At the r2SCAN+U level, Bi2CoHfO6 (P21/c) shows a magnetic moment of 0.00 μB per atom.

At the DFT (PBE) level, V2Ta (P6_3/mmc) shows a density of 10.36 g/cm³, a cohesive energy of 6.42 eV/atom and a states at Fermi level of 0.89 per eV per atom.

According to DFT (PBE), C15 Ir2Gd has a magnetic moment of 2.34 μB per atom. When Ir2Gd (Fd-3m) is measured, the net moment is 2.33 μB/atom (roughly, by magnetic measurements).

According to DFT (PBE), Hg3TeCl4 (R3) has a magnetic moment of 0.00 μB per atom.

According to DFT (r2SCAN), BaSiO3 (Pnma) has a formation energy of -3.22 eV per atom. Experiment gives BaSiO3 (P212121) a formation enthalpy of -1623.6 kJ/mol (298 K).

According to DFT (r2SCAN), K3Cu2O4 (Cmcm) has a calculated least direct gap of 0.41 eV.

According to DFT (PBE), RhRuMgSc (F-43m) has a density of 7.12 g/cm³, an energy above competing phases of 111 meV/atom, a cohesive energy of 4.98 eV/atom and a states at Fermi level of 0.66 per eV per atom.

At the DFT (PBE) level, L12 TaRh3 (Pm-3m) shows a formation energy of -0.61 eV per atom.

At the DFT (PBE) level, ZrNa2Cl6 (Pnnm) shows a bulk modulus of 10 GPa.

According to DFT (r2SCAN), ZnEu2Sb2 (Pmmn) has a shear modulus of 25.2 GPa and a Young's modulus of 62 GPa. Experimentally, ZnEu2Sb2 (hexagonal, Zn site half occupied, P63/mmc) has a shear modulus of 23.1 GPa (ceramic, ultrasonic sound velocities) and a Young's modulus of 56.6 GPa (ceramic, ultrasonic sound velocities).

At the DFT (r2SCAN) level, Na2NiS2 (Ibam) shows a largest atomic moment of 1.25 μB, a magnetisation of 0.00 T and a lead of parallel spins over the best other order of -48 meV per magnetic atom.

At the DFT (r2SCAN) level, Al2Co15Y2 (R-3m) shows a density of 7.58 g/cm³, an energy above competing phases of 44 meV/atom, a cohesive energy of 4.68 eV/atom and a states at Fermi level of 0.67 per eV per atom.

At the r2SCANh level, Ra2AcBiO6 (R3) shows a magnetic moment of 0.00 μB per atom.

At the DFT (r2SCAN) level, Ti2CrO4 (Fd-3m) shows a largest atomic moment of 3.20 μB, a magnetisation of 0.87 T, a size of the spin polarisation at Fermi level of 72 % and a lead of parallel spins over the best other order of 18 meV per magnetic atom.

At the DFT (r2SCAN) level, Co2S3 (R-3c) shows a volume of 13.9 Å³ per atom.

According to r2SCAN, of the electrons alone, Ca2BN5 (R-3m) has a refractive index of 1.797 and a birefringence of 0.348.

According to DFT (r2SCAN), IrPt2B2 (P63/mmc) has a volume of 12.0 Å³ per atom.

At the r2SCAN+rVV10 level, ZrMn3N (P4/mmm) shows a largest atomic moment of 3.70 μB, a magnetisation of 0.53 T, a size of the spin polarisation at Fermi level of 13 % and a lead of parallel spins over the best other order of -149 meV per magnetic atom.

According to r2SCAN+rVV10, Ca2Mn2CN4 (R-3m) has a formation energy of -0.89 eV per atom.

According to r2SCAN+U, tetragonal spinel Mn2ZnO4 has a density of 5.24 g/cm³ and an energy above competing phases of -33 meV/atom. Experimentally, it has a density of 5.18 g/cm³ (hetaerolite).

According to r2SCAN+rVV10, CsCrICl2 (Cmcm) has a formation energy of -1.62 eV per atom.

At the DFT (r2SCAN) level, EuSiF6 (R-3m) shows a density of 5.21 g/cm³, an energy above competing phases of -55 meV/atom and a cohesive energy of 5.26 eV/atom.

According to hybrid DFT (HSE06), TlMgY (P-62m) has a calculated band gap of 0.00 eV.

At the DFT (r2SCAN) level, HgPtGd (P-62m) shows a largest atomic moment of 7.13 μB, a magnetisation of 1.32 T, a size of the spin polarisation at Fermi level of 19 % and a lead of parallel spins over the best other order of 14 meV per magnetic atom.